formula  space group  system  theory  V/N [A^3/atom]  lab value
altaite (PbTe)  -  uniaxially strained by +1.2% along [001]  GFN1-xTB (tight binding)  31  unstrained PbTe (Fm-3m): volume 33.73 Å³/atom (diffraction)
beta-Ti  -  -  r²SCAN  17  volume 17.68 Å³/atom (298 K, diffraction)
HfWO4  P4/mmm  -  GGA-PBE  10  -
rhombohedral Hf3N2  R3m  -  PET-OMat-S (machine-learned potential)  14  -
cubic CuGaSi  F-43m  -  PET-OMat-S (machine-learned potential)  16  -
trigonal CdZnS2  P3m1  uniaxially strained by +3% along [11-20]  GGA-PBE  23  -
Na3LiS4  P3m1  -2% biaxial strain in the (0001) plane  PET-OMat-S (machine-learned potential)  21  -
tetragonal BaCaTi2O6  P4/mmm  (110) in-plane biaxial strain of -2.4%  GGA-PBE  12  -
orthorhombic CoAgSn8  C222  -  GGA-PBEsol  23  -
rhombohedral ZnSiN2  R3m  -  PET-OMAD-S (machine-learned potential)  10  -
rhombohedral TiVSi  R3m  at 12 GPa  PET-OMat-S (machine-learned potential)  15  -
trigonal HfMoN2  P-3m1  (10-10) in-plane biaxial strain of -2%  GGA-PBE  11  -
hexagonal TiSiC2  P63mc  -  GGA-PBE  12  -
ilmenite-type SnMnO3  R-3  at 7.5 GPa  revPBE  12  SnMnO3 (R-3) at ambient pressure: volume 12.02 Å³/atom (diffraction)
hexagonal BN  -  -  DFT-LDA  8  volume 9.04 Å³/atom (diffraction)
rhombohedral CaTiO3  R3m  -  GGA-PBE  12  CaTiO3 (Pnma): volume 11.18 Å³/atom (diffraction)